{"formula": "WMoS2Se2", "sg": "P-6m2", "case": "+3% biaxial strain in the (0001) plane", "xc": "GFN1-xTB (tight binding)", "remark": "doubtful: it relaxed to a cell whose proportions differ from the given one's by over 8%", "computed smallest direct gap [eV]": 0.293, "measured": "WMoS2Se2 (alloy, P63/mmc): optical gap = 1.74 eV (nanostructure, UV-Vis absorbance)"}
{"formula": "ScYN2", "sg": "P4/mmm", "xc": "r2SCAN meta-GGA", "remark": "doubtful", "mean electron mass [m_e]": 0.23}
{"formula": "ordered Hf0.25Zr0.5Ti0.25Si2", "sg": "Amm2, #38", "xc": "WC", "remark": "doubtful: it includes the strain energy of another functional's geometry", "energy of formation [eV/atom]": -0.67}
{"formula": "MoAsF", "sg": "R3m, #160", "case": "+2.25% uniaxial strain along [1-100]", "xc": "r2SCAN meta-GGA", "remark": "doubtful", "hole mass (harmonic mean over directions) [m_e]": 1.517}
{"formula": "La2FeAlO6", "sg": "P4/mmm, #123", "xc": "GGA-PBEsol", "density of states within about 0.2 eV of the Fermi level [states/eV per atom]": 0.257, "spin polarisation near the Fermi level [%]": -57.51, "largest spin moment on one atom [μB]": 2.069}
{"formula": "AlB3N2P2", "sg": "R3m, #160", "xc": "GGA-PBEsol", "energy of formation [eV/atom]": -0.58}
{"formula": "zinc-blende ZnS", "sg": "F-43m", "case": "-0.5% biaxial strain in the (111) plane", "xc": "GGA-PBEsol", "lattice constant a [Å]": 5.343, "density [g/cm³]": 4.243, "mean distance to the nearest neighbour [Å]": 2.313, "shortest distance from Zn to its first shell of neighbours [Å]": 2.313, "longest distance from Zn to its first shell of neighbours [Å]": 2.317, "strain normal to the (111) plane [%]": 0.387, "measured": "unstrained ZnS (sphalerite, F-43m): density = 4 g/cm³ (natural, 1.18 wt% Fe); unstrained ZnS (zinc blende, F-43m): a = 5.43 Å"}
{"formula": "Ag2CuIn3Sn2", "sg": "Pm", "xc": "DFT-LDA", "energy of formation [eV/atom]": 0.05}
{"formula": "Hf2Nb2CrN5", "sg": "I4/mmm", "case": "-1.2% biaxial strain in the (001) plane", "xc": "GGA-PBEsol", "net moment [μB/atom]": 0.23}
{"formula": "Sr2FeO3Cl", "sg": "P4/nmm, #129", "xc": "GGA-PBEsol", "volume [Å³/atom]": 15.4, "measured": "volume = 15.72 Å³/atom (diffraction)"}
{"formula": "rhombohedral antimony", "case": "-2.4% uniaxial strain along [0001]", "xc": "GGA-PBE", "energy relative to the unstrained cell [meV/atom]": 2.285, "uniaxial stress, positive in tension [GPa]": -0.836}
{"formula": "InGa2Al3N6", "sg": "P3m1", "case": "-1.6% biaxial strain in the (10-10) plane", "xc": "GGA-PBE", "static permittivity": 10.0}